Simulation summary

Calculations on Na2LaBiTeS3 (space group Pm) (+1% uniaxial strain along [001]) with r2SCAN yield a longest distance from Bi to its first shell of neighbours of 3.056 Å and a mean transverse strain of -0.320 %.
Calculations on triclinic Ga5Al3Sr2S14 (space group P1) with SevenNet-l3i5 (machine-learned potential) yield a volume of 25.0 Å³/atom.
Calculations on rhombohedral NaSbTe2 (space group R3m) with PET-MAD-S 1.6 (machine-learned potential) yield a volume of 32.3 Å³/atom.
Calculations on B5P3AsSb (space group R3m) with r2SCAN yield a volume of 13.3 Å³/atom.
With HSE06, we obtain for orthorhombic RhTaZr2 (space group Cmmm) a calculated band gap of 0.00 eV.
Experimentally, HgTe (F-43m) at ambient pressure has a volume of 34.01 Å³/atom (diffraction). With TM, we obtain for cubic mercuric telluride (space group F-43m) (at 2 GPa) a volume of 33.3 Å³/atom.
With OFR2, we obtain for monoclinic TaNbAsBi (space group Pc) a volume of 19.9 Å³/atom.
Calculations on cubic SnCoMnTi (space group F-43m) (-1.5% biaxial strain in the (001) plane) with LDA yield a volume of 12.8 Å³/atom.
With LDA, we obtain for ZnGeO3 (space group Amm2) (+1% uniaxial strain along [010]) a calculated smallest direct gap of 1.453 eV.
With PBEsol, we obtain for monoclinic InTl2Sc3S6 (space group C2/m) a bulk modulus of 57 GPa.
With rVV10, we obtain for monoclinic InIBr2 (space group Cm) an energy of formation of -1.00 eV/atom.
With r²SCAN+D3(BJ), we obtain for Ti2CCl2 MXene a density of states within about 0.2 eV of the Fermi level of 0.306 states/eV per atom.
Calculations on rhombohedral scandium sesquisulfide (space group R-3c) (+1.6% biaxial strain in the (11-20) plane, other dimensions held) with r2SCAN yield a lowest optical phonon at the zone centre (negative if imaginary) of 123.4 cm⁻¹, a mean electronic relative permittivity of 7.328 and a long-wavelength refractive index (mean over directions) of 2.707.
With PBEsol, we obtain for tetragonal Mo3HfN4 (space group I4/mmm) (remark: without LO-TO splitting) a top optical phonon of 593 cm-1.
Calculations on hexagonal V2NbTa3N6 (space group P-6) with r2SCAN yield a resistivity from phonons at 300 K (in the basal plane) of 17.48 μΩ cm, a resistivity from phonons at 300 K (along c) of 19.70 μΩ cm, an electron-phonon coupling constant λ of 0.123 and an electrons' mean free path at 300 K of 20.45 nm.
Calculations on TlSbF6 (space group R-3) with LDA yield a hole mass (harmonic mean over directions) of 3.985 m_e.
Calculations on tetragonal Al2ZnCr (space group I-4m2) with LAK (remark: doubtful: a missing or small moment may come from starting with too little spin, or none) yield a volume of 13.7 Å³/atom.
With HSE06, we obtain for trigonal Zn2LaMgGe2 (space group P-3m1) a calculated band gap of 0.00 eV.
With PBEsol, we obtain for orthorhombic Ag2SrSiS4 (space group I222) a hole mass (harmonic mean over directions) of 0.373 m_e, a shear modulus (Hill average) of 19.36 GPa, a Young's modulus (Hill average) of 51.95 GPa, a Poisson's ratio (Hill average) of 0.341 and a longitudinal speed of sound in a polycrystal of 4.221 km/s.
Calculations on rhombohedral HgPbNa2Cl6 (space group R3) (-0.75% uniaxial strain along [1-100]) with r2SCAN yield a lattice constant a of 6.989 Å, a lattice constant c of 18.98 Å, a density of 4.112 g/cm³, a mean distance to the nearest neighbour of 2.711 Å, a shortest distance from Pb to its first shell of neighbours of 2.826 Å and a longest distance from Pb to its first shell of neighbours of 2.970 Å.
Calculations on tetragonal ZnNiCo2N (space group P4/mmm) with r²SCAN-L yield a volume of 10.5 Å³/atom.
Calculations on rock-salt hafnium monocarbide (space group Fm-3m) (+1.5% uniaxial strain along [110], other dimensions held) with revTPSS yield a density of states within about 0.2 eV of the Fermi level of 0.143 states/eV per atom, an energy relative to the unstrained cell of 4.111 meV/atom and a uniaxial stress, positive in tension of 7.143 GPa.
Calculations on hexagonal Al2Ag3Au3 (space group P-62m) with PET-OMAD-S (machine-learned potential) yield an elastic constant C44 of 42.95 GPa, a Poisson's ratio (Hill average) of 0.369, a longitudinal speed of sound in a polycrystal of 3.734 km/s, a transverse speed of sound in a polycrystal of 1.700 km/s and an elastic Debye temperature of 224.2 K.
Calculations on rhombohedral InYS2 (space group R-3m) with PBEsol yield an elastic constant C13 of 30.76 GPa, an elastic constant C33 of 93.24 GPa, an elastic constant C44 of 26.81 GPa, a Poisson's ratio (Hill average) of 0.260, a longitudinal speed of sound in a polycrystal of 4.325 km/s and a transverse speed of sound in a polycrystal of 2.465 km/s.
With r2SCAN, we obtain for AuInSb (space group P3m1) a volume of 24.8 Å³/atom.
When Li2UO4 (α, Pnma) is measured, the formation enthalpy is -463.31 kcal/mol (298 K, solution-reaction calorimetry). Calculations on Li2UO4 (space group I4/mmm) with r²SCAN+D3(BJ) yield an energy of formation of -2.71 eV/atom.
Calculations on CuYTe2 (space group R3m) with HSE06+D3(BJ) yield a mean electron mass of 0.75 m_e.
Calculations on ZnCd3SSe2Te (space group Cm) (+3% uniaxial strain along [010], other dimensions held) with GLLB-SC yield a calculated smallest direct gap of 1.219 eV.
With MACE-MPA-0 (machine-learned potential), we obtain for orthorhombic Au4CaBaSi4 (space group Cmmm) an energy of formation of -0.46 eV/atom.
Calculations on trigonal Mo2VS5Se (space group P3m1) (on the lattice of WMo2S5Se) with r²SCAN+D3(BJ) yield a lowest optical phonon at the zone centre (negative if imaginary) of 23.44 cm⁻¹.
With PBEsol, we obtain for tetragonal TlNa2PSe4 (space group I-42m) (at 6 GPa) a lowest optical phonon at the zone centre (negative if imaginary) of -58.29 cm⁻¹, a mean electronic relative permittivity of 8.208, a long-wavelength refractive index (mean over directions) of 2.865 and a birefringence (extraordinary less ordinary index) of 0.246.
Calculations on cubic InCu4Sc (space group F-43m) with PET-OMat-S (machine-learned potential) yield a lowest optical phonon at the zone centre (negative if imaginary) of 99.39 cm⁻¹.